{"compound": "TaV5C4", "space_group": "P4/m", "method": "hybrid DFT (HSE06)", "remark": "without LO-TO splitting", "maximum zone-center phonon frequency (no LO-TO splitting) [cm^-1]": 653}
{"compound": "Mo1 Ru5 Si4", "space_group": "P4/mmm", "method": "DFT (PBEsol)", "remark": "without LO-TO splitting", "maximum zone-center phonon frequency (no LO-TO splitting) [cm^-1]": 465}
{"compound": "Br1 H4 K5", "space_group": "R-3m", "method": "PET-MAD-S 1.6 (machine-learned potential)", "remark": "without LO-TO splitting", "maximum zone-center phonon frequency (no LO-TO splitting) [cm^-1]": 727}
{"compound": "Al2 Cd2 F2 Ge1 O8 Si1", "space_group": "C2", "method": "SevenNet-0+D3(BJ) (machine-learned potential)", "remark": "without LO-TO splitting", "maximum zone-center phonon frequency (no LO-TO splitting) [cm^-1]": 909}
{"compound": "Cs2 Pd1 Se2", "space_group": "Immm", "method": "PET-OMAD-S (machine-learned potential)", "remark": "without LO-TO splitting", "maximum zone-center phonon frequency (no LO-TO splitting) [cm^-1]": 229}
{"compound": "C22H8NiO6S12", "space_group": "P21/c", "method": "r2SCAN+D3(BJ)", "remark": "without LO-TO splitting", "maximum zone-center phonon frequency (no LO-TO splitting) [cm^-1]": 3240}
{"compound": "Ge1 Mn1 Pt1", "space_group": "P6_3/mmc", "method": "DFT (r2SCAN)", "remark": "without LO-TO splitting", "maximum zone-center phonon frequency (no LO-TO splitting) [cm^-1]": 226}
{"compound": "Co1 In1 Ni1 Sb1", "space_group": "Pmma", "method": "DFT (PBEsol)", "remark": "without LO-TO splitting", "maximum zone-center phonon frequency (no LO-TO splitting) [cm^-1]": 273}
{"compound": "Ba1 Ca1 O6 Sc1 Ti1", "space_group": "F-43m", "method": "SevenNet-l3i5 (machine-learned potential)", "remark": "without LO-TO splitting", "maximum zone-center phonon frequency (no LO-TO splitting) [cm^-1]": 763}
{"compound": "Au1 Cu1 Pd4 Sn2", "space_group": "Pmmm", "system": "-4.5% biaxial strain in the (001) plane, other dimensions held", "method": "DFT (PBEsol)", "remark": "without LO-TO splitting", "maximum zone-center phonon frequency (no LO-TO splitting) [cm^-1]": 257}
{"compound": "Ag1 F3 Mn1", "space_group": "Pm-3m", "method": "DFT (LDA)", "remark": "without LO-TO splitting", "maximum zone-center phonon frequency (no LO-TO splitting) [cm^-1]": 520}
{"compound": "K1 N2 Ta1", "space_group": "Fd-3m", "method": "DFT (PBEsol)", "remark": "without LO-TO splitting", "maximum zone-center phonon frequency (no LO-TO splitting) [cm^-1]": 1132}
{"compound": "S4 Ta1 W1", "space_group": "P-6m2", "method": "r2SCAN+D3(BJ)", "remark": "without LO-TO splitting", "maximum zone-center phonon frequency (no LO-TO splitting) [cm^-1]": 423}
{"compound": "Y2NiGe3", "space_group": "P6/mmm", "method": "PET-OMat-S (machine-learned potential)", "remark": "without LO-TO splitting", "maximum zone-center phonon frequency (no LO-TO splitting) [cm^-1]": 300}
{"compound": "KAgCl3", "space_group": "C2/c", "method": "PET-OMat-S (machine-learned potential)", "remark": "doubtful: it relaxed to a cell whose proportions differ from the given one's by over 8%; without LO-TO splitting", "maximum zone-center phonon frequency (no LO-TO splitting) [cm^-1]": 298}
{"compound": "eta-UO3", "system": "+5.4% shear strain between [100] and [010]", "method": "DFT (PBEsol)", "remark": "without LO-TO splitting", "maximum zone-center phonon frequency (no LO-TO splitting) [cm^-1]": 781}
{"compound": "Fe1 Sc2 Si2", "space_group": "Immm", "method": "SevenNet-0 (machine-learned potential)", "remark": "without LO-TO splitting", "maximum zone-center phonon frequency (no LO-TO splitting) [cm^-1]": 405}
{"compound": "antifluorite Mg2Si", "system": "+2.4% uniaxial strain along [111]", "method": "PBEsol+D3(BJ)", "remark": "without LO-TO splitting", "maximum zone-center phonon frequency (no LO-TO splitting) [cm^-1]": 302, "experiment": "unstrained Mg2Si (Fm-3m): highest zone-centre phonon = 267 cm⁻¹ (at 300 K)"}
{"compound": "HfZr3Zn2Al6", "space_group": "R3m", "method": "PET-OMat-S (machine-learned potential)", "remark": "without LO-TO splitting", "maximum zone-center phonon frequency (no LO-TO splitting) [cm^-1]": 459}
{"compound": "Pb2 Se1 Te3 Zn2", "space_group": "Pmm2", "method": "PET-MAD-S 1.6 (machine-learned potential)", "remark": "without LO-TO splitting", "maximum zone-center phonon frequency (no LO-TO splitting) [cm^-1]": 148}
{"compound": "C8H10Se4", "space_group": "P2_1", "method": "rVV10", "remark": "without LO-TO splitting", "maximum zone-center phonon frequency (no LO-TO splitting) [cm^-1]": 3063}
{"compound": "C10H6N4O4", "space_group": "Fmmm", "system": "at 0.5 GPa", "method": "HSE06+D3(BJ)", "remark": "without LO-TO splitting", "maximum zone-center phonon frequency (no LO-TO splitting) [cm^-1]": 3245}
{"compound": "Cu1 Ga2 Ti1", "space_group": "Cmcm", "method": "PET-MAD-S 1.6 (machine-learned potential)", "remark": "without LO-TO splitting", "maximum zone-center phonon frequency (no LO-TO splitting) [cm^-1]": 266}
{"compound": "As1 Au3 Se4", "space_group": "P-43m", "method": "BEEF-vdW", "remark": "without LO-TO splitting", "maximum zone-center phonon frequency (no LO-TO splitting) [cm^-1]": 172}
{"compound": "AuAlTi2O6", "space_group": "P4/mmm", "method": "MACE-MPA-0 (machine-learned potential)", "remark": "without LO-TO splitting", "maximum zone-center phonon frequency (no LO-TO splitting) [cm^-1]": 831}
{"compound": "LuAgOSe", "space_group": "P4/nmm", "method": "SevenNet-l3i5 (machine-learned potential)", "remark": "without LO-TO splitting", "maximum zone-center phonon frequency (no LO-TO splitting) [cm^-1]": 497}
{"compound": "Ga1 Hf1 Pd1 Ru1", "space_group": "F-43m", "method": "MACE-MPA-0 (machine-learned potential)", "remark": "without LO-TO splitting", "maximum zone-center phonon frequency (no LO-TO splitting) [cm^-1]": 161}
{"compound": "α-UH2O4", "system": "+3% biaxial strain in the (100) plane", "method": "DFT (PBEsol)", "remark": "without LO-TO splitting", "maximum zone-center phonon frequency (no LO-TO splitting) [cm^-1]": 3331}
{"compound": "As3 Bi4 Se1", "space_group": "Pm", "method": "DFT (PBEsol)", "remark": "without LO-TO splitting", "maximum zone-center phonon frequency (no LO-TO splitting) [cm^-1]": 166}
{"compound": "Ba2CdAuZn4", "space_group": "Pm", "method": "PET-MAD-S 1.6 (machine-learned potential)", "remark": "without LO-TO splitting", "maximum zone-center phonon frequency (no LO-TO splitting) [cm^-1]": 170}
{"compound": "Mn1 Pt4 Ru5", "space_group": "P4/mmm", "method": "MACE-MPA-0 (machine-learned potential)", "remark": "not the ground state; without LO-TO splitting", "maximum zone-center phonon frequency (no LO-TO splitting) [cm^-1]": 208}
{"compound": "Ag4ZrTe4", "space_group": "I-42m", "method": "PET-OMat-S (machine-learned potential)", "remark": "without LO-TO splitting", "maximum zone-center phonon frequency (no LO-TO splitting) [cm^-1]": 205}